* Sr2ScSbO6 (space group P21/c): HSE calculated bandgap energy 5.78 eV
* InWO4 (space group Cmmm): r2SCAN+rVV10 bulk modulus 220 GPa
* SrZnZr7O16 (space group P1): r2SCAN0 calculated minimum direct energy gap 6.05 eV, mass density 5.57 g/cm3, E_hull (compound itself excluded from the hull) 72 meV per atom
* ordered In0.75Al0.25P (space group P-43m): HSE calculated minimum direct energy gap 2.08 eV [observed: In0.75Al0.25P (alloy, P63mc): band gap 2.05 eV (nanostructure, 300 K, cathodoluminescence)]
* Mn3FeGe2 (space group Amm2): r²SCAN bulk modulus 97 GPa
* Ca3Au2Cd3(11-21) surface (space group P-62m): r²SCAN (remark: on the Cd side of (11−21), C next to Ca, H to Ca and Cd) dissociation barrier of adsorbed CH4 (r2SCAN) 1.41 eV, DFT-r2SCAN reaction barrier for CH4 dissociation starting from the free molecule and clean surface 1.266 eV, energy of dissociatively adsorbed CH4 with adjacent fragments, using the r²SCAN functional 0.37 eV, TS energy for CH4 bond scission calculated with the r2SCAN meta-GGA 1.27 eV
* Ba3Al2Si2 (space group Immm), (001) surface: the study of adsorption in the RPA (on RPBE's orbitals and structures) energy of on-top CO relative to the most favourable alternative site in the random-phase approximation 0.48 eV
* Dy2MoO6 (dysprosium oxymolybdate) (space group C2/c): HSE (remark: 4f moments left out) net magnetization 0.00 μB/atom
* K2Pd2Sb (space group P4/nmm): r²SCAN cell volume per atom 36.1 A^3/atom
* Hf5VSb2 (space group I4/mcm): r²SCAN formation energy per atom -0.43 eV/atom
* TlNdTe2 (space group R-3m): a fit to the RPA's screening (on r2SCAN's bands) screening parameter μ 1.15 Å⁻¹
* Ni3Pt4Al(116) surface (space group I4/mmm): r²SCAN work function φ 4.87 eV
* InMoO4 (space group Cmmm): r2SCAN+rVV10 mass density 6.37 g/cm3, E_hull (compound itself excluded from the hull) 30 meV per atom, E_coh per atom 5.35 eV/atom
* NdFe5Ga7 (space group Imm2): r²SCAN shear modulus μ 65 GPa, elastic modulus 164 GPa
* TcCd11As24 (space group C222): r2SCANh calculated bandgap energy 0.26 eV
* BiInS3(20-1) surface (space group P2_1/m): r2SCAN+rVV10 surface formation energy 0.45 J m-2
* NbMn2P12 (space group C2/c): r2SCAN+rVV10 net magnetization 0.00 μB/atom
* cubic Laves phase SrPd2 (space group Fd-3m), (100) surface: r²SCAN surface formation energy 1.06 J m-2
* ordered Na0.75Li0.25 (space group Immm): r²SCAN formation energy per atom 0.03 eV/atom
* TiPtZn2(110) surface (space group Fm-3m): r²SCAN surface formation energy 1.60 J m-2
* Sr15ZnIn16O40 (space group P1): r2SCANh calculated bandgap energy 2.10 eV
* Hf3Ni4As4 (space group Immm), (121) surface, no spin: r²SCAN surface formation energy 0.88 J m-2
* C14 YMg2(10-11) surface (space group P6_3/mmc): r²SCAN surface formation energy 1.01 J m-2
* TiGe2O6 (space group P4_2/mnm): HSE calculated bandgap energy 3.28 eV
* Hf7Sn8GeO32 (space group Fmmm): r2SCANh net magnetization 0.00 μB/atom
* Sc3Se (space group Cmcm): r²SCAN cell volume per atom 21.3 A^3/atom
* Cd3Se2S (space group Cc): r2SCAN+rVV10 cell volume per atom 27.2 A^3/atom
* PbGe3Se4 (space group Pm), Vac_{Ge}^× defect, under germanium-rich conditions: r2SCAN+rVV10 E_f 0.88 eV
* HfWRe(101) surface (space group Imma): r²SCAN surface formation energy 3.33 J m-2
* Hf3HgC(010) surface (space group Cmcm): r²SCAN E_ads(H) from r2SCAN -1.18 eV
* Sc5TaN6 (space group C2/m): r²SCAN shear modulus μ 183 GPa, elastic modulus 436 GPa
* Ag2SiS3 (space group Cmc2_1): r2SCAN+rVV10 mass density 4.51 g/cm3, E_hull (compound itself excluded from the hull) 16 meV per atom, E_coh per atom 3.85 eV/atom [observed: Ag2SiS3 (monoclinic, P21/c): density 4.3988 g/cm³ (calculated from X-ray cell)]